Simulation summary

Ag<sub>3</sub>SbS<sub>2</sub>TeSe (#1)
functional: optPBE-vdW
formation enthalpy: -0.11 eV per atom

BaBiO<sub>3</sub> (barium bismuthate) (#146)
functional: HSE06
calculated energy gap: 2.93 eV

Cs<sub>2</sub>Y<sub>2</sub>S<sub>3</sub>Te (#156)
functional: DD-RSH-CAM
calculated energy gap: 2.21 eV

La<sub>4</sub>CoIr<sub>3</sub>Ge<sub>4</sub> (#121)
functional: r2SCAN
density of states N(E) averaged over approximately E<sub>F</sub> ± 0.4 eV: 0.474 states/eV per atom
spin polarization near E<sub>F</sub>: 9.44 %
max. Γ phonon freq. (computed cell): 227.9 cm^-1
largest atomic spin magnetic moment: 1.285 μB
LaCoGe–LaIrGe mixing energy (P4/nmm endmembers as reference): -4.710 meV/atom

BeMg3STe3 (R3m)
functional: PET-OMat-S (machine-learned potential)
modulus of rigidity (Hill average): 16.98 GPa
Young's modulus E in the Hill approximation: 44.96 GPa
second-order elastic constant C<sub>11</sub>: 68.96 GPa
second-order elastic constant C<sub>12</sub>: 34.90 GPa
second-order elastic constant C<sub>13</sub>: 25.88 GPa
second-order elastic constant C<sub>33</sub>: 72.02 GPa

SiSn (#186), -2% biaxial strain in the (0001) plane
functional: HSE06
calculated energy gap: 0.91 eV

MoZn<sub>3</sub> (#25)
functional: PBEsol
remark: without LO-TO splitting
highest-frequency Γ mode without LO–TO splitting: 261 cm^-1

CdI2-type silicon disulfide, +2.25% uniaxial strain along [11-20], other dimensions held
functional: optB88-vdW
remark: without LO-TO splitting
highest-frequency Γ mode without LO–TO splitting: 539 cm^-1
measured: unstrained SiS2 (bulk chain structure of edge-sharing tetrahedra, Ibam): highest zone-centre phonon 630 cm⁻¹ (Raman)

YSc2InN4 (Cmmm), +1% biaxial strain in the (001) plane, other dimensions held
functional: PBEsol
remark: without LO-TO splitting
highest-frequency Γ mode without LO–TO splitting: 608 cm^-1

NbPtSi<sub>2</sub> (#129), on the lattice of NbNiSi2
functional: HSE06
calculated energy gap: 0.00 eV

Sn<sub>3</sub>Ge<sub>4</sub>C (#156), at 1.5 GPa
functional: SevenNet-0 (machine-learned potential)
remark: doubtful: it relaxed to a cell whose proportions differ from the given one's by over 8%
cell volume per atom: 23.4 Å^3/atom

Ni4Au (C2/m), on the lattice of Pt4Au
functional: EAM (force field)
remark: without LO-TO splitting
highest-frequency Γ mode without LO–TO splitting: 146 cm^-1

CaHfP (P4/nmm)
functional: r2SCAN
c-axis resistivity–mean free path product: 281.0 10⁻¹⁶ Ω m²

InAl2P3 (I-4m2), at 2 GPa
functional: PBEsol
min. optical phonon freq. at Γ (imag. as negative): 81.71 cm^-1
isotropic average of the lattice thermal conductivity tensor at 300 K: 28.26 W/mK
κ<sub>ph</sub>(300 K) perpendicular to the c axis: 33.01 W/mK
directionally averaged lattice thermal conductivity at 300 K without isotope scattering: 28.32 W/mK

Hf<sub>2</sub>WC<sub>3</sub> (#164)
functional: PBEsol
cell volume per atom: 11.4 Å^3/atom

Cs<sub>2</sub>RbRhCl<sub>6</sub> (#225), +4.5% shear strain between [110] and [001]
functional: r2SCAN
remark: without LO-TO splitting
highest-frequency Γ mode without LO–TO splitting: 323 cm^-1

SrRhGe3 (I4mm), at 5 GPa
functional: HSE12
min. optical phonon freq. at Γ (imag. as negative): 109.2 cm^-1

MgCuAl (#107)
functional: r2SCAN
cell volume per atom: 15.6 Å^3/atom

SrTaN<sub>2</sub> (#166), on the lattice of CaTaN2
functional: HSE06
calculated energy gap: 0.00 eV

Ca<sub>2</sub>CuO<sub>3</sub> (dicalcium cuprate) (#71), +2% biaxial strain in the (100) plane, other dimensions held
functional: optB88-vdW
density of states N(E) averaged over approximately E<sub>F</sub> ± 0.2 eV: 0.125 states/eV per atom

AgCuGa<sub>2</sub>Te<sub>3</sub>S (#8)
functional: r²SCAN+SOC
cell volume per atom: 26.5 Å^3/atom

Mn<sub>2</sub>RuC<sub>6</sub>As<sub>6</sub> (#162)
functional: LAK
net magnetic moment μ: 0.67 Bohr magnetons per atom

brookite TiO2 (Pbca)
functional: PBEsol
min. optical phonon freq. at Γ (imag. as negative): 121.7 cm^-1
ε<sub>∞</sub> (isotropic average): 7.069
zero-frequency electronic refractive index (directional average): 2.659
measured: refractive index 2.63 (brookite); TiO2 (rutile, P42/mnm): electronic permittivity 7.37 (weighted mean over directions)

Si<sub>5</sub>GeSn<sub>4</sub> (#119), at 4 GPa
functional: HISS+SOC
calculated energy gap: 0.95 eV

AgGa3As2Se2 (P-4m2), +1.2% biaxial strain in the (110) plane
functional: PET-MAD-S 1.6+D3(BJ) (machine-learned potential)
remark: without LO-TO splitting
highest-frequency Γ mode without LO–TO splitting: 273 cm^-1

Al<sub>2</sub>Te<sub>3</sub> (aluminum telluride) (#9), at 0.5 GPa
functional: M11-L
calculated minimum direct band gap: 2.151 eV
measured: Al2Te3 (wurtzite, P63mc) at ambient pressure: optical gap 2.2 eV (300 K)

In2SnBr2I2 (C2/m)
functional: HSE06
calculated minimum direct band gap: 1.706 eV

Ba<sub>2</sub>AuIn<sub>3</sub> (#8), +3% biaxial strain in the (001) plane
functional: optB86b-vdW
density of states N(E) averaged over approximately E<sub>F</sub> ± 0.2 eV: 0.711 states/eV per atom

MgTlBi (#216)
functional: LDA
cell volume per atom: 28.2 Å^3/atom

CrAu<sub>5</sub> (#123)
functional: r²SCAN+rVV10
remark: not the ground state
net magnetic moment μ: 0.67 Bohr magnetons per atom

Cd<sub>4</sub>BeTe<sub>5</sub> (#160), +2% uniaxial strain along [0001]
functional: MACE-MPA-0 (machine-learned potential)
cell volume per atom: 34.1 Å^3/atom

Nb<sub>2</sub>TaMo<sub>3</sub> (#99)
functional: TM
cell volume per atom: 16.6 Å^3/atom